First-principles data

r2SCAN gives AlPtCoMn (110) (F4̄3m, No. 216) (6.3 Å film) a total magnetic moment per atom of 1.38 μB/atom.
PBEsol predicts that ZnRhFeTa (110) (F4̄3m, No. 216) (8.5 Å film) has a total magnetic moment per atom of 0.17 μB/atom.
PBEsol gives NiPtCoFe (I4̄m2, No. 119) a total magnetic moment per atom of 1.37 μB/atom. As measured, Fe0.25Co0.25Ni0.25Pt0.25 (alloy, Fm-3m) has a saturation moment per atom of 1.464 μB (magnetization isotherm at 50 K).
rVV10 gives a sheet of MoVPt2Se8 (P2) (1 layer) a total magnetic moment per atom of 0.08 μB/atom.
r2SCAN gives the (110) surface of Fe3GaAl2 (P4/mmm) (8.1 Å film) a total magnetic moment per atom of 1.07 μB/atom.
vdW-DF-cx predicts that CrBr₂ (001) (P4₂/mnm, No. 136) (9.4 Å film) has a total magnetic moment per atom of 1.33 μB/atom.
BLYP predicts that Ti₂TaO₆ (001) (P4₂/mnm, No. 136) (8.9 Å film) has a total magnetic moment per atom of 0.11 μB/atom.
r2SCAN+rVV10 gives NbFeSr₂O₆ (010) (P2₁/c, No. 14) (8.3 Å film) (remark: not the ground state) a total magnetic moment per atom of 0.50 μB/atom.
r2SCAN+rVV10 predicts that gamma′-Co₃Ti (311) (5.3 Å film) (remark: doubtful) has a total magnetic moment per atom of 0.92 μB/atom.
WC gives CrFeYSi₂ (I4̄m2, No. 119) a total magnetic moment per atom of 0.59 μB/atom.
PBEsol predicts that a thin (100)-oriented layer of Fe₁₀Si (about 10 Å thick, with Ru for the outermost Fe) has a total magnetic moment per atom of 1.96 μB/atom.
PBEsol predicts that Al₅CrV₃ (Imm2, No. 44) has a total magnetic moment per atom of 0.09 μB/atom.
PBEsol predicts that Pd₃Co₅ (Amm2, No. 38) has a total magnetic moment per atom of 1.25 μB/atom.
HSE12 predicts that a thin (100)-oriented layer of PtZr₂Si₂Ge (about 8 Å thick (on the ordered crystal's own axes), with Ti for the outermost Ge) has a total magnetic moment per atom of 0.23 μB/atom.
r2SCAN predicts that a thin (110)-oriented layer of CuCo₄ (about 12 Å thick ({210} on the underlying cubic axes), with Ni for the outermost Co) has a total magnetic moment per atom of 1.34 μB/atom.
PBEsol predicts that ThCr2Si2-type Co₂SmSi₂ (101) (7.2 Å film) has a total magnetic moment per atom of 1.15 μB/atom.
BLYP gives Co₂CsS₂ (I4/mmm, No. 139) a total magnetic moment per atom of 0.76 μB/atom.
LDA gives In₃ZnCo₈Mn₄ (Pm3̄m, No. 221) a total magnetic moment per atom of 0.99 μB/atom.
PBEsol gives Ir₅Fe (Cm, No. 8) a total magnetic moment per atom of 0.42 μB/atom.
LDA predicts that Au₃TiMg₂ (101) (P4/mmm, No. 123) (6.0 Å film) has a total magnetic moment per atom of 0.15 μB/atom.
HSE06 gives Zn₆MnMg (010) (Amm2, No. 38) (12.4 Å film) a total magnetic moment per atom of 0.45 μB/atom.
PBEsol gives the (100) surface of Sc2MnGe2 (P4/mbm) (6.5 Å film) (remark: not the ground state) a total magnetic moment per atom of 0.67 μB/atom.
PBEsol predicts that a thin (001)-oriented layer of Ni₅Pt₆Mo (about 11 Å thick ({110} on the underlying tetragonal axes), with Co for the outermost Ni) has a total magnetic moment per atom of 0.43 μB/atom.
r2SCAN+SOC gives BaVF6 (R-3) a total magnetic moment per atom of 0.12 μB/atom.